DFT results

When MnFeAl12 (Amm2, #38) is calculated with r2SCAN meta-GGA, the shear modulus is 71 GPa and the Young's modulus is 173 GPa.
We ran r²SCAN+U on Mn3(P2O7)2 (P21/c, #14) and found that its shear modulus is 46 GPa and its Young's modulus is 110 GPa.
When Zn2SnSiAs4 (I-4, #82) is calculated with r2SCAN meta-GGA, the volume is 23.3 Å³/atom.
When Dy2CuGe4O12 (P-1, #2) is calculated with HSE06 hybrid DFT (remark: 4f levels left out), the calculated least direct gap is 4.69 eV.
When RbNaCdO2 (C2/m, #12) is calculated with AFQMC on the volume (with the RPA's size correction), the volume by AFQMC is 17.58 Å³ per atom, the correction by AFQMC to the volume is -1.1 % and the bulk modulus by AFQMC is 39.9 GPa.
We ran r2SCAN meta-GGA on LiPrS2 (R-3m) and found that its bulk modulus is 45 GPa.
When Ca3N2 (R-3c) is calculated with diffusion Monte Carlo on cohesion (with LDA's fixed nodes, against r²SCAN), the correction by diffusion Monte Carlo to the cohesive energy is -0.22 eV per atom.
When KCuMg3V3O12 (C2/c, #15) is calculated with r²SCAN+U, the formation energy is -2.51 eV/atom.
When KTlSe3 (P21/c) is calculated with HSE06 hybrid DFT, the calculated least direct gap is 1.51 eV and the calculated band gap with spin-orbit coupling is 1.47 eV.
We ran PBEsol+DMFT at 600 K, paramagnetic on ScTi9N9 (P-1) and found that its mass enhancement by DMFT is 1.18, its electronic heat capacity coefficient γ by DMFT, per formula unit is 22.8 mJ/(mol K²), its instantaneous local moment by DMFT is 1.466 μB, its lasting local moment by DMFT is 0.11 μB and its paramagnet's gap by DMFT is 0.0 eV.
When Li3AgF6 (R3, #146) is calculated with r2SCAN meta-GGA (remark: the magnetic order is undecided), the largest atomic moment is 0.96 μB, the magnetisation is 0.22 T and the lead of parallel spins over the best other order is 0.0 meV per magnetic atom.
When the (10-12) surface of MnFeAl (P63/mmc) is calculated with r2SCAN meta-GGA, the work function is 4.28 eV.
We ran r2SCAN meta-GGA on Ni4Sb (I4/m, #87) and found that its bulk modulus is 196 GPa.
When Co4ZnSi3 (R3) is calculated with r²SCAN+DMFT at 600 K with a fixed double counting, paramagnetic, the paramagnet's gap by DMFT is 0.0 eV, the mass enhancement by DMFT is 1.43, the electronic heat capacity coefficient γ by DMFT, per formula unit is 24.8 mJ/(mol K²), the largest instantaneous local moment along one axis by DMFT is 1.31 μB and the paramagnet's largest lasting local moment along one axis by DMFT is 0.22 μB.
We ran r2SCAN meta-GGA on pyrochlore Y2Hf2O7 and found that its static dielectric constant is 35.9.
We ran r2SCAN meta-GGA on Cu2Si (P-62m, #189) and found that its calculated band gap is 0.00 eV.
We ran PBEsol+DMFT at 600 K with a fixed double counting, paramagnetic on Ba3Fe2O6 (Cmce, #64) (double counting: fixed, bands: pbesol, kelvin: 600) and found that its paramagnet's gap by DMFT is 0.97 eV, its paramagnet's largest lasting local moment along one axis by DMFT is 3.98 μB and its largest instantaneous local moment along one axis by DMFT is 4.05 μB.
When CaLa2O (R-3m, #166) (treated as non-magnetic) is calculated with r2SCAN meta-GGA, the shear modulus is 13.5 GPa and the Young's modulus is 36.2 GPa.
We ran r2SCAN meta-GGA on TiGeO4 (P2/c, #13) and found that its shear modulus is 119 GPa and its Young's modulus is 308 GPa.
We ran r²SCAN+rVV10 on a GeI2Br2(001) slab (C2/c, #15) and found that its surface energy is 0.10 J/m2.
When Ba2InNbO6 (Fm-3m) is calculated with HSE06 hybrid DFT, the calculated least direct gap is 5.17 eV.
When (SOF3)(AsF6) (Pnma, #62) is calculated with r²SCAN+rVV10, the shear modulus is 8 GPa and the Young's modulus is 21 GPa.
We ran HSE06 hybrid DFT on BaAl2GeS6 (P1) and found that its calculated least direct gap is 4.05 eV, its density is 3.20 g/cm³ and its energy above competing phases is 23 meV/atom.
When La2Te2S (Cmc21) is calculated with G₀W₀@r²SCAN, before the exciton, the calculated band gap by G0W0, before the exciton is 2.32 eV.
When SmMoFe11 (Imm2, #44) is calculated with r²SCAN+DMFT at 600 K with a fixed double counting, paramagnetic (remark: 4f levels left out; 4f moments left out), the paramagnet's gap by DMFT is 0.0 eV, the largest instantaneous local moment along one axis by DMFT is 2.36 μB and the paramagnet's largest lasting local moment along one axis by DMFT is 1.70 μB.
We ran HSE06 hybrid DFT on β-Si3N4 (P63/m) and found that its calculated band gap is 5.78 eV. Experiment gives Si3N4 (amorphous) a band gap of 5.0 eV (approximate value).
When La3YO6 (R-3) is calculated with diffusion Monte Carlo on cohesion (with LDA's fixed nodes, against r²SCAN), the correction by diffusion Monte Carlo to the cohesive energy is 0.21 eV per atom.
When rhombohedral Al4C3 (R-3m, #166) is calculated with r²SCAN+rVV10, the bulk modulus is 173 GPa. In experiments on it, the bulk modulus is 233 GPa.
When Y2Al3Si2 (C2/m, #12) is calculated with r2SCAN meta-GGA, the volume is 19.0 Å³/atom. Experimentally, it has a volume of 19.11 Å³/atom (293 K, diffraction).
When BaThN2 (P63/mmc, #194) is calculated with derived from the RPA on the volume (on r²SCAN's orbitals), the mass of Th per volume by the RPA is 4.93 g/cm³.
We ran r²SCAN+rVV10 on a GeI2Cl2(31-1) slab (C2/c, #15) (remark: perhaps lowered by a distortion) and found that its surface energy is 0.10 J/m2.
When Al9Si2O16(BO3) (Cm, #8) is calculated with derived from r²SCAN and from diffusion Monte Carlo on cohesion (with LDA's fixed nodes), the cohesive energy per volume by diffusion Monte Carlo is 0.614 eV/Å³.